We ran revTPSS on dichromium boride (space group I4/mcm, #140) and found that its atomic volume is 9 Å^3/atom. Measurements on it find a volume of 9.67 Å³/atom (diffraction).